Ce3Sn (Pm-3m): theory against experiment

Volume
- calculated, PET-OMat-S (machine-learned potential): 27.64 Å³/atom
- calculated, r2SCAN: 28.94 Å³/atom
- calculated, PBE: 27.65 Å³/atom
- calculated, SevenNet-l3i5 (machine-learned potential): 27.67 Å³/atom
- calculated, PBEsol: 25.66 Å³/atom
- measured: 29.90 Å³/atom (diffraction)

Band gap
- calculated, WC: 0.00 eV
- calculated, PBE: 0.00 eV
- calculated, PBEsol: 0.00 eV
- calculated, LDA: 0.00 eV
- calculated, r2SCAN: 0.00 eV
- measured: 0 eV (Cu3Au type, a metal, no gap)

Lattice constant a
- calculated, PBE: 4.8 Å
- calculated, PBEsol: 4.682 Å
- measured: 4.927 Å (diffraction)